Simulation summary

formula; space group; lab value; theory; computed bandgap energy [eV]
Al₂Se₃ (aluminum selenide); Cc; band gap 3.1 eV; HSEsol; 2.86
Ba6Ni2O9; R-3; -; r2SCAN+U; 2.02
CoFe₃O₆ (cobalt iron oxide); Pc; -; r2SCAN+U; 1.86
As1 Fe1 Ge1 Mn3; Pmm2; -; DFT-r2SCAN; 0.00
TaCoIr₄ intermetallic; Amm2; -; DFT-PBE; 0.00
La₄Cu₃RhO₁₂ (lanthanum copper rhodium oxide); P1̄; -; DFT-r2SCAN; 0.00
La3Cu3As4; C2/m; -; r2SCAN+rVV10; 0.00
SnSi2S6; Fdd2; -; r2SCAN+rVV10; 2.64
La4O4Se3; Amm2; band gap 1.89 eV (diffuse reflectance); DD-r2SCANH with spin-orbit coupling; 2.46
As1 I1 O6; R3̄; -; DFT-HSE06; 2.84
LuZrCl7; P21/m; -; DFT-PBE; 3.79
Li₂SiF₆ (lithium hexafluorosilicate); P321; -; DFT-HSE06; 11.03